Computed values

[r²SCAN] monoclinic Al1 Ga3 Sr3 (001) [No. 12], SrGa-terminated, with Sr beneath: work function φ = 2.70 eV
[r²SCAN] V6CoGa [Pm-3], (100) surface, ending in V2Ga over V: work function φ = 4.49 eV
[r²SCAN] orthorhombic Ag1 Ca2 Pt2 (001) [No. 71], Ca-terminated, with Pt2Ag beneath: work function φ = 2.22 eV
[r²SCAN] rhombohedral Fe3 Ge2 (0001) [No. 166], terminated by 2 Ge, with 3 Fe beneath: work function φ = 5.08 eV
[r²SCAN] tetragonal As1 Eu1 Pt1 (001) [No. 109], terminated by half a plane of Pt, with Eu beneath: work function φ = 3.57 eV
[r²SCAN] orthorhombic ordered Zr1.5Ti0.5Bi (001) [No. 71], Zr-terminated, with Bi beneath: work function φ = 3.21 eV
[r²SCAN] hexagonal In1 La2 (10-10) [No. 187], terminated by 2 La, with LaIn beneath: work function φ = 2.83 eV
[r²SCAN] L12 TiPd3 (111) [No. 221], TiPd3-terminated, with TiPd3 beneath: work function φ = 4.96 eV
[r²SCAN] cubic perovskite CsYbF3 (110) [No. 221], terminated by half a plane of F, with CsYbF beneath: work function φ = 2.12 eV
[r²SCAN] orthorhombic Nd1 Zn2 (101) [No. 74], terminated by 2 Zn, with Nd beneath: work function φ = 4.35 eV
[r²SCAN] T′-La2PdO4 (103) [No. 139], terminated by half a plane of O, with O and La beneath: work function φ = 4.73 eV
[r²SCAN] tetragonal Al8 Cr4 Tb1 (101) [No. 139], Al-terminated, with Al and Cr2Al2 beneath: work function φ = 4.38 eV
[r²SCAN] C15 GdFe2 (111) [No. 227], Fe-terminated, with Gd beneath: work function φ = 3.22 eV
[r²SCAN] tetragonal Al9 Pd2 Sr1 (110) [No. 141], terminated by 2 Al, with 2 Al and 2 Pd beneath: work function φ = 4.29 eV
[r²SCAN] monoclinic silver diphosphide (10-1) [No. 14], P-terminated, with P and Ag beneath: work function φ = 5.42 eV
[r²SCAN] tetragonal Ni2 Ta1 (110) [No. 139], Ni2 Ta1-terminated, with Ni2 Ta1 beneath: work function φ = 4.81 eV
[r²SCAN] tetragonal Mn5 Si2 (110) [No. 92], Mn8Si2-terminated, with Mn beneath: work function φ = 3.99 eV
[r²SCAN] tetragonal La12 Sn3 Y1 (100) [No. 123], La4YSn3-terminated, with 8 La beneath: work function φ = 2.72 eV
[r²SCAN] LaPd2Ga3 [P6/mmm], (10-10) surface, ending in Pd over 2 Ga: work function φ = 4.46 eV
[r²SCAN] tetragonal Al1 Au2 Ga1 Y1 (001) [No. 129], terminated by half a plane of Au, with Ga beneath: work function φ = 4.40 eV
[r²SCAN] tetragonal Ni2 Si2 Th1 (101) [No. 139], terminated by half a plane of Th, with Ni beneath: work function φ = 3.08 eV
[r2SCAN+rVV10] monoclinic As1 S3 Te1 (011) [No. 14], S-terminated, with Te beneath: work function φ = 5.26 eV
[r²SCAN] CaCu5-type YCo5 (10-11), terminated by half a plane of Co, with Co and YCo2 beneath: work function φ = 4.03 eV
[r²SCAN] cubic trivanadium silicide (100), V2Si-terminated, with V beneath: work function φ = 4.48 eV; vs observed: V3Si (A15 (beta-tungsten structure), Pm-3n): work function = 4.4 eV ((001) face, previous measurement quoted)